HSE06 gives MoS3 (molybdenum trisulphide) [No. 74] a calculated band gap of 0.0 eV. HISS gives Zr4Si2CN [P-3m1] (on the lattice of Ti4Si2CN) a calculated band gap of 0.0 eV. HSE06 gives SrCu2Te2 [No. 139] (uniaxial strain ε = -2.4% along [100]) a calculated band gap of 1.0 eV. r2SCAN predicts that AgGaTe2 [R-3m] has a calculated band gap of 0.0 eV. Measurements on AgGaTe2 (I-42d) find a band gap of 1.36 eV. GFN1-xTB (tight binding) predicts that Ge3Si11 [R3m] (+0.8% uniaxial strain along [1-100]) has a calculated band gap of 0.4 eV. HSE06 predicts that BeCd3Te4 [No. 121] has a calculated band gap of 2.0 eV. PBEsol+D3(BJ) gives Mg4STe3 [Cm] (+2% biaxial strain in the (001) plane, other dimensions held) a calculated band gap of 1.8 eV. HISS predicts that Pb2CrO4 [No. 139] has a calculated band gap of 0.0 eV.